Calculations on CdHF [F-43m] with DFT (PBEsol) yield a V/N of 12.4 Å^3/atom.
With MACE-MPA-0 (machine-learned potential), we obtain for B6NP2As3 [P3m1] a lowest optical-branch frequency at the BZ center (negative for an imaginary mode) of -220.2 cm⁻¹.
Calculations on a free-standing 2D crystal of SnCdSe2 with r2SCAN meta-GGA yield a theoretical Eg (direct) of 2.070 eV.
Calculations on TlTi5S8 [C2/m] (+2.4% biaxial strain in the (001) plane, other dimensions held) with PET-OMAD-S (machine-learned potential) yield an elastic strain energy of 9.533 meV/atom and a mean in-plane normal stress in the tension-positive convention of 3.362 GPa.
Calculations on CaCdO2 [P4/mmm] with DFT (PBE) yield a theoretical electronic band gap of 0.45 eV. As measured, Cd0.5Ca0.5O (alloy, Fm-3m) has an optical gap of 2.83 eV.
Calculations on Na2WO4 (sodium wolframate) [Fd-3m] with HSE06@PBE yield a theoretical electronic band gap of 6.50 eV.
With DFT (PBEsol), we obtain for NaCd [Pmmn] (-1.2% uniaxial strain along [100]) a lattice parameter a of 3.100 angstrom, a b-axis length of 5.167 angstrom, a lattice constant c of 5.968 angstrom, a mass density of 4.704 g/cm³, a mean NN distance of 3.100 angstrom and a shortest bond length from Na to its first coordination sphere of 3.100 angstrom.
Calculations on Bi2Te [P-3m1] (+1.5% biaxial strain in the (0001) plane) with DFT (PBE) yield a V/N of 35.9 Å^3/atom.
Calculations on SnGe7Si2 [R3m] with optB88-vdW (remark: doubtful: it includes the strain energy of another functional's geometry) yield a heat of formation of 0.06 eV per atom.
Calculations on cotunnite-type calcium dihydride [Pnma] (-1.6% biaxial strain in the (010) plane) with PBE+D3(BJ) yield a V/N of 11.1 Å^3/atom. Measurements on unstrained CaH2 (Pnma) find a volume of 12.23 Å³/atom (293 K, diffraction).
With DFT (PBEsol), we obtain for TiGe2O6 [C2] (+3% uniaxial strain along [001]) (remark: doubtful) a hole effective mass mh* harmonically averaged over directions of 4.648 m0.
Calculations on ilmenite TiFeO3 [R-3] (+6.75% shear strain between [1-100] and [0001]) with DFT (PBE) yield a DOS within ~0.2 eV of EF of 0.329 states/eV per atom, an electron spin polarization in an energy window around EF of -100 % and a maximum site-projected spin moment of 3.595 μ_B. In experiments on unstrained TiFeO3 (ilmenite, R-3), the ordered moment is 4 μB (for Fe).
With DFT-LDA, we obtain for PbSi3 [R3m] a DOS within ~0.2 eV of EF of 0.064 states/eV per atom.
Calculations on YInTaNbO8 [P2] with MACE-MPA-0 (machine-learned potential) yield a bulk modulus B0 of 138 GPa.
Calculations on InAg3O2 [Cmce] (-1% biaxial strain in the (100) plane) with PBE+D3(BJ) yield a DOS within ~0.4 eV of EF of 0.115 states/eV per atom.
With PBE+D3(BJ), we obtain for InTe (indium(II) telluride) [C2/m] a Hill-averaged shear modulus GH of 17.40 GPa, a Young's modulus (Voigt–Reuss–Hill average) of 44.03 GPa and a Poisson's ratio (Voigt–Reuss–Hill average) of 0.265.
Calculations on Ru3Rh2NiAl6 [Immm] (+4.5% shear strain between [001] and [100]) with DFT (PBE) yield a DOS within ~0.4 eV of EF of 0.253 states/eV per atom, an elastic strain energy of 9.133 meV/atom and a shearing stress of 4.926 GPa.
Calculations on Ca2Mg2OF6 [Pmmn] with PBE+D3(BJ) yield a theoretical Eg (direct) of 4.774 eV.
Calculations on Zn2Cr2MnO8 [P2_1/c] with r2SCAN meta-GGA yield a theoretical E_CBM − E_VBM over the mesh k-points only (may exceed the true Eg, taken as 0 if below 0.1 eV) of 0.00 eV.
With GFN1-xTB (tight binding), we obtain for fluorite-type CoSi2 [Fm-3m] (+0.8% biaxial strain in the (001) plane) a V/N of 13.7 Å^3/atom. Experiment gives unstrained CoSi2 (Fm-3m) a volume of 12.87 Å³/atom (diffraction).
With DFT (PBE), we obtain for GeSb2S4 [I-4m2] a V/N of 23.4 Å^3/atom.
Calculations on InGaAs2 [P3m1] with DFT (PBE) yield a V/N of 26.7 Å^3/atom.
Calculations on SnGeO2 [Cm] with DFT (PBE) yield a theoretical electronic band gap of 1.50 eV.
Calculations on Mg11La5Co6 [Cmmm] with DFT (PBE) yield a heat of formation of -0.07 eV per atom.
Calculations on a free-standing 2D crystal of AuBr (aurous bromide) (+1% biaxial strain in its plane) with DFT (PBE) yield a theoretical Eg (direct) of 2.131 eV.
With DFT-LDA, we obtain for RuNbO4 [Cmmm] (+1.2% uniaxial strain along [100]) a DOS within ~0.2 eV of EF of 0.736 states/eV per atom, an elastic strain energy of 1.723 meV/atom and a σ (uniaxial, tension positive) of 4.227 GPa.
Calculations on BaSrTi2O6 (BST 50/50) [I4mm] (+1.5% shear strain between [001] and [100]) with DFT-LDA yield a hole effective mass mh* harmonically averaged over directions of 1.123 m0.
Calculations on B2 GdAg with DFT (PBEsol) (remark: doubtful) yield a DOS within ~0.2 eV of EF of 0.999 states/eV per atom and an electron spin polarization in an energy window around EF of -7.25 %.
Calculations on CuAl3 [R-3m] (+0.5% biaxial strain in the (11-20) plane) with DFT (PBEsol) yield a DOS within ~0.2 eV of EF of 0.358 states/eV per atom, an elastic strain energy of 0.306 meV/atom and a mean in-plane normal stress in the tension-positive convention of 0.741 GPa.
Calculations on LuNbSi2 [Pmc2_1] with revPBE (remark: doubtful: it includes the strain energy of another functional's geometry) yield a heat of formation of -0.64 eV per atom.
Calculations on BaCdAs2O7 [P-1] with CHGNet 0.3.0 (machine-learned potential) yield a V/N of 15.6 Å^3/atom.
With DFT (PBEsol), we obtain for Y2CdO4 [I4/mmm] (at 4 GPa) a V/N of 13.1 Å^3/atom.